With DFT (PBEsol), we obtain for Y2AsTe in R-3m a V/N of 25.9 Å³ per atom.
With HSE06 hybrid DFT, we obtain for KNi2S2 in I4/mmm (remark: doubtful: it relaxed to a cell whose proportions differ from the given one's by over 8%) a V/N of 18.5 Å³ per atom. Measurements on KNi2S2 (I4/mmm) find a volume of 18.44 Å³/atom (diffraction).
With PET-OMAD-S (machine-learned potential), we obtain for SnSi6C3Ge4 in Imm2 a V/N of 16.6 Å³ per atom.
With PET-OMat-S (machine-learned potential), we obtain for Ge5SnS5Se in Pm a V/N of 22.4 Å³ per atom.
With DFT (PBEsol), we obtain for Hg3Zn2S5 in R3m ((11-20) plane strained biaxially by +2%) a V/N of 23.3 Å³ per atom.
Calculations on C6Al2Cl10N2Te4 in P-1 with PET-MAD-S 1.6+D3(BJ) (machine-learned potential) yield a V/N of 24.9 Å³ per atom.
Calculations on AgPtB in P-3m1 (uniaxial [11-20] strain of -1%) with PET-OMAD-S (machine-learned potential) yield a V/N of 13.1 Å³ per atom.
Calculations on UCo2Ge2 in P4/mmm with r2SCAN meta-GGA (remark: doubtful) yield a V/N of 16.0 Å³ per atom. When UCo2Ge2 (I4/mmm) is measured, the volume is 15.81 Å³/atom (diffraction).
With r2SCAN meta-GGA, we obtain for Mn2RuAuSb2 in P-4m2 (uniaxial [110] strain of +1%) a V/N of 20.3 Å³ per atom.
Calculations on Bi4Se3 in R-3m with rev-vdW-DF2 yield a V/N of 30.8 Å³ per atom.
Calculations on NdAlSi2 in P-3m1 with MACE-MPA-0 (machine-learned potential) yield a V/N of 20.7 Å³ per atom.
With r2SCAN meta-GGA, we obtain for In3Al2B2N7 in I4mm (at 6 GPa) a V/N of 9.9 Å³ per atom.
Calculations on NaGaHfTe4 in Cm with r2SCAN meta-GGA yield a V/N of 32.4 Å³ per atom.
With DFT-LDA, we obtain for L12 VCo3 ((001) plane strained biaxially by +0.8%) a V/N of 10.2 Å³ per atom. When unstrained VCo3 (P6/mmm) is measured, the volume is 11.21 Å³/atom (diffraction).
Calculations on InGa3NAs3 in P3m1 with r2SCAN meta-GGA yield a V/N of 21.2 Å³ per atom.
With PET-OMat-S (machine-learned potential), we obtain for In3Al2P4As in Imm2 a V/N of 24.6 Å³ per atom.
With PET-OMat-S (machine-learned potential), we obtain for MgCu2SiS2TeSe in Cc a V/N of 22.3 Å³ per atom.
Calculations on LaTaN2O in Fmmm (+1% biaxial strain in the (100) plane) with HSE06 hybrid DFT yield a V/N of 13.2 Å³ per atom.
Calculations on V2Pb in I4/mmm with DFT (PBEsol) yield a V/N of 16.2 Å³ per atom.
With PET-OMat-S (machine-learned potential), we obtain for MoTiCSi in R3m (at 6 GPa) a V/N of 12.6 Å³ per atom.
With DFT (PBEsol), we obtain for TaAg8 in I4/mmm (+1.6% biaxial strain in the (001) plane) a V/N of 16.8 Å³ per atom.
With HSE06 hybrid DFT, we obtain for SrLaBiZrO6 in R3 a V/N of 16.0 Å³ per atom.
Calculations on FeNiSi in P6_3/mmc with r2SCAN meta-GGA (remark: doubtful) yield a V/N of 11.2 Å³ per atom.
Calculations on ZnCN2 in P63/mmc with r2SCAN meta-GGA yield a V/N of 10.6 Å³ per atom. Experiment gives ZnCN2 (I-42d) a volume of 13.16 Å³/atom (293 K, diffraction).